According to r²SCAN, CaSc5Mn3 [P1] has a magnetization M of 0.0 μ_B/atom.
According to r2SCAN+rVV10, Pt2GaSe5F [Pnma] has a volume of 21 Å3/atom.
According to r²SCAN, Zr3CoZn [I4mm] has a density of 7.06 g/cc, a formation energy with respect to competing phases of 23 meV atom⁻¹, a cohesive energy of 4.89 eV atom⁻¹ and a DOS at EF of 0.60 per eV per atom.
At the r²SCAN level, Sc2Si [Pmma] (remark: the magnetic order is undecided) shows a largest local moment of 0.27 μ_B, a net magnetization of 0.02 T and a magnitude of the spin polarisation P at the Fermi energy of 3 %.
According to r2SCAN+D4, the elemental sulfur (10-10) surface [R-3] has a specific surface energy of 0.2 J m-2.
According to r²SCAN, Ag2Ir2O5 [C2/m] has a density of 8.40 g/cc, a formation energy with respect to competing phases of 197 meV atom⁻¹ and a cohesive energy of 4.28 eV atom⁻¹.
At the r²SCAN level, CaNb6Ga [I4/mmm] shows a density of 6.98 g/cc, a formation energy with respect to competing phases of 61 meV atom⁻¹, a cohesive energy of 5.53 eV atom⁻¹ and a DOS at EF of 1.08 per eV per atom.
According to r²SCAN, NbPSe [Immm] has a density of 6.38 g/cc, a formation energy with respect to competing phases of 57 meV atom⁻¹, a cohesive energy of 4.94 eV atom⁻¹ and a DOS at EF of 0.36 per eV per atom.
At the r2SCAN+U level, cobalt metaborate [P1] shows an enthalpy of formation of -2.3 eV atom⁻¹.
At the r²SCAN level, Zn3ScN3 [R3m] shows a volume of 11 Å3/atom.
At the r²SCAN level, YMo4N5 [Pmma] shows a volume of 12 Å3/atom.
At the r2SCAN+rVV10 level, InCr2BS6 [Pnma] (remark: the magnetic order is undecided) shows a magnetization M of 0.6 μ_B/atom.
At the r²SCAN level, the Fe2CoNi (101) surface [P4/mmm] shows a vacuum work function of 4.3 eV.
According to r²SCAN, Ba3Zn2Sc2As2O5 [I4/mmm] has a density of 5.74 g/cc and a cohesive energy of 5.20 eV atom⁻¹.
According to r²SCAN, Li3O [P-3m1] has an enthalpy of formation of -1.5 eV atom⁻¹.
According to r2SCAN+U+rVV10, trippkeite (copper(II) metaarsenite) has a magnetization M of 0.1 μ_B/atom. As measured, CuAs2O4 (P42/mbc) has a net moment of 0.15 μB/atom (at 1.85 K, by SQUID magnetometry, on randomly oriented crystals).
According to r2SCAN+DMFT at 600 K, paramagnetic, CaTi2O4 [Cmcm] (double counting: following, bands: r2scan, kelvin: 600) has a DMFT band gap in the paramagnetic phase of 0.0 eV, a largest long-lived local moment along one axis in paramagnetic DMFT of 0.55 μ_B and a highest DMFT-calculated instantaneous local moment along the quantization axis of 1.30 μ_B.
According to r²SCAN, Si4C4HF [P3m1] has a K0 of 91 GPa.
According to r²SCAN, Cu7O3(AsO4)F5 [Fdd2] has an enthalpy of formation of -1.2 eV atom⁻¹.
According to r2SCAN+rVV10, Zr2SnO5 [P4/mmm] has a volume of 16 Å3/atom.
At the r²SCAN level, Cs4NaInSn3 [Cc] shows a volume of 47 Å3/atom.
According to r²SCAN, GeRu2O6 [P2/c] has an enthalpy of formation of -1.4 eV atom⁻¹.
According to r²SCAN, YTaN [R-3m] has a density of 9.60 g/cc, a formation energy with respect to competing phases of 303 meV atom⁻¹, a cohesive energy of 6.63 eV atom⁻¹ and a DOS at EF of 0.36 per eV per atom.
According to r2SCAN+rVV10, Ga3Te4I [C2] has a density of 5.37 g/cc, a formation energy with respect to competing phases of 44 meV atom⁻¹ and a cohesive energy of 2.95 eV atom⁻¹.
At the r²SCAN level, La2NbAg [R-3m] shows a magnetization M of 0.0 μ_B/atom.
At the r²SCAN level, Mn3Au [P63/mmc] shows a modulus of rigidity (G) of 54 GPa and a modulus of elasticity of 137 GPa.
At the HSE06 level, pyrochlore Mn2Sc2O7 shows an enthalpy of formation of -2.6 eV atom⁻¹.
According to r2SCAN+rVV10, SnSF2 [P1] has a density of 3.94 g/cc, a formation energy with respect to competing phases of 70 meV atom⁻¹ and a cohesive energy of 3.91 eV atom⁻¹.
According to r²SCAN, Sc2HfN [C2/m] has a volume of 17 Å3/atom.
At the r2SCAN+U level, KFePdF6 [I4/mmm] shows a magnetization M of 0.0 μ_B/atom.
At the r²SCAN level, Nb2InSn [Pm] shows a magnetization M of 0.0 μ_B/atom.
According to r²SCAN, Sn12Ge5 [Fd-3m] (spin-restricted) has an enthalpy of formation of 0.1 eV atom⁻¹.